DFT results

Task: estimate the r²SCAN+rVV10 result for RhCu$_5$ (P4/mmm).
Answer: volume 11.8 Å³/atom

Q: What does r²SCAN give for Zn$_4$S$_3$Se (Cm)?
A: The volume is 20.3 Å³/atom.

Q: What does Stillinger-Weber (force field) give for Cd$_4$HgS$_4$Se (Imm2)?
A: The volume is 25.5 Å³/atom.

As measured, Co2C (Pnnm) has a volume of 9.38 Å³/atom (diffraction).
Q: What does r²SCAN give for Co$_2$C (Pnnm)?
A: The volume is 8.9 Å³/atom.

Task: estimate the r²SCAN result for YZn$_2$Ge$_2$ (Cmcm).
Answer: volume 18.4 Å³/atom

Q: What does r²SCAN give for HfNb$_2$IrO$_8$ (Cmmm)?
A: The volume is 11.8 Å³/atom.

Q: What does r²SCAN give for Ca$_4$Pt$_4$SiGe$_3$ (R3)?
A: The volume is 22.1 Å³/atom.

Q: What does GGA-PBEsol give for In$_2$AlP$_3$ (Cmc2$_1$)?
A: The volume is 23.6 Å³/atom.